Calculated properties

According to hybrid DFT (HSE06), VZr2HfN4 (Pmmm) has a computed energy band gap of 0.00 eV.

According to rVV10, ZrTa2Si2 (P4/mbm) has a volume per atom of 16.8 Å³/atom.

According to PET-OMat-S (machine-learned potential), Mg2Cd3HgTe6 (P3m1) has a GH of 12.51 GPa, a Hill Young's modulus EH of 33.49 GPa, a C11 of 55.51 GPa, a C12 of 26.75 GPa, a C13 of 22.33 GPa and a C33 of 57.18 GPa.

At the r2SCAN+D3(BJ) level, ReMoSSe3 (P3m1) shows a mean density of states in a window of roughly ±0.2 eV centred on EF of 0.574 states/eV per atom.

At the r2SCANh level, Ga3In2N5 (I-4m2) shows a computed energy band gap of 1.48 eV. In the lab, Ga3In2N5 (alloy, P63mc) shows a band gap of 2.05 eV (film, optical transmission).

According to DFT (r2SCAN), Pb3CdS3Se (R3m) (lattice parameters set to CdHg3S3Se values) (remark: doubtful: a control may not isolate what it is meant to, or may not be quite as described; without LO-TO splitting) has an ω_max(Γ) of 316 cm-1.

At the SOGGA level, LaBa2AsO6 (Fm-3m) shows an effective mass of electrons of 0.53 m0.

According to r2SCAN+SOC, HfTlS2Cl (P21/m) has a ΔEf of -1.53 eV atom⁻¹.

According to MS-PBEl, TaNiGa (F-43m) (+1% biaxial strain in the (001) plane) has a strain energy per atom of 3.006 meV atom⁻¹ and an average in-plane normal stress (+ tensile, − compressive) of 3.271 GPa.

At the DFT (r2SCAN) level, RbMg4P3 (P4/mmm) (remark: without LO-TO splitting) shows an ω_max(Γ) of 368 cm-1.

According to hybrid DFT (HSE06), SnMgPbSe3 (Imm2) has a computed energy band gap of 0.76 eV.

According to hybrid DFT (HSE06), Pt5ScP (P4/mmm) has a min. optical phonon freq. at Γ (imag. as negative) of 75.26 cm-1.